Computed values

iridium monoboride (IrB) [I41md, #109]; r2SCAN; formation energy: -0.22 eV/atom
Na3BrCl2 [P-3m1, #164]; HSE06; volume: 24.0 Å³/atom
actinium cobalt manganese oxide (Ac2CoMnO6) [P4/mmm, #123]; r2SCAN+U; density: 8.98 g/cm³; energy above competing phases: 38 meV/atom; states at Fermi level: 0.08 per eV per atom
intermetallic CaCu2In [R-3m, #166]; r2SCAN; volume: 21.0 Å³/atom
(H3O)4K3Li(SO4)4 [Pc, #7]; r2SCAN+rVV10; volume: 11.3 Å³/atom
strontium bismuth iron oxide (Sr3BiFe4O12) [Pmm2, #25]; r2SCAN+U; formation energy: -2.04 eV/atom
α-germanium(II) selenide; HSE06; computed least direct gap: 1.36 eV; vs lab value: smallest direct gap = 1.21 eV (orthorhombic layered, 300 K, photoreflectance)
lithium chromium oxide (Li2CrO2) [Immm, #71]; r2SCAN; volume: 10.0 Å³/atom
MnC2O5 [Fdd2, #43]; PBE; formation energy: -1.27 eV/atom
Be3B12C2 [R3m, #160]; r2SCAN; volume: 6.8 Å³/atom
tantalum iridium germanide (TaIrGe) [P63mc, #186], no spin; r2SCAN; density: 15.07 g/cm³; cohesive energy: 6.78 eV/atom; states at Fermi level: 0.166 per eV per atom
iron chromium bromide (FeCrBr4) [Pc, #7]; r2SCAN+U+rVV10; computed band gap: 1.04 eV
lead magnesium fluoride (PbMgF6) [R-3, #148]; r2SCAN+rVV10; mean voltage with Li down to 1.5 V: 3.72 V; capacity for Li down to 1.5 V: 310 mAh/g; change of volume with Li down to 1.5 V: 19 %
CsCoO2 [Pna21]; HSE06; band gap by HSE06: 3.17 eV
tantalum boride (Ta5B12) [R-3m, #166], no spin; r2SCAN; formation energy: -0.71 eV/atom
berdesinskiite (TiV2O5); r2SCAN; formation energy: -2.89 eV/atom